[GGA-PBEsol] MgZn4O5 [R3m], nitrogen on the oxygen site (N_O) (site 4 of 5), 6.67% N: total spin magnetic moment of the cell = 1 μ_B, max. atomic spin moment m_s = 0.420 μ_B
[DFT-LDA] cesium tin(IV) chloride [Fm-3m], neutral chlorine vacancy (V_Cl), 36-atom cell: average outward relaxation of the first-neighbor shell around the defect = 0.078 angstrom, displacement d_max of the most displaced host atom = 0.123 angstrom
[r²SCAN+rVV10] Bi2Sb2Se3Te3 [Cm], two-dimensional structure, 2 layers: calculated minimum vertical band gap = 0.517 eV
[rSCAN] Heusler TiFe2Sn [Fm-3m], neutral tin-on-titanium antisite defect (Sn_Ti), 32-atom cell: DOS within ~0.4 eV of E_F = 0.330 states/eV per atom
[rev-vdW-DF2] MoPt2-type VPt2: formation enthalpy = -0.6 eV per atom [measured: formation enthalpy -111.6 kJ/mol, or -0.3856 eV/atom (direct synthesis calorimetry at 1473 K)]
[GGA-PBE] Al3BSb2As2 [Pmm2], silicon on the boron site (Si_B), 1 in 4 (remark: doubtful): total spin magnetic moment of the cell = 0.260 μ_B, max. atomic spin moment m_s = 0.039 μ_B
[r2SCAN meta-GGA] RuNiGe4 [R-3m], neutral nickel vacancy (V_Ni), 24-atom cell: DOS within ~0.4 eV of E_F = 0.402 states/eV per atom
[r2SCAN meta-GGA] HfTiNbN3 [Imm2], (010) surface, 6.5 Å film: work function = 2.4 eV
[GGA-PBEsol] Fe2CoNi [Pmma]: net magnetization = 1.7 μ_B/atom
[LAK] VWSi [P-62m]: DOS within ~0.4 eV of E_F = 0.481 states/eV per atom
[GGA-PBE] TaNb2C3 [Immm], (001) surface, 14.3 Å film: work function = 3.8 eV
[GGA-PBE] Si2CGe [R3m]: unit-cell edge length a = 3.424 angstrom, length of lattice vector c = 18.12 angstrom, crystallographic density D_x = 3.814 g/cc, mean nearest-neighbor separation = 2.047 angstrom, shortest interatomic distance = 1.917 angstrom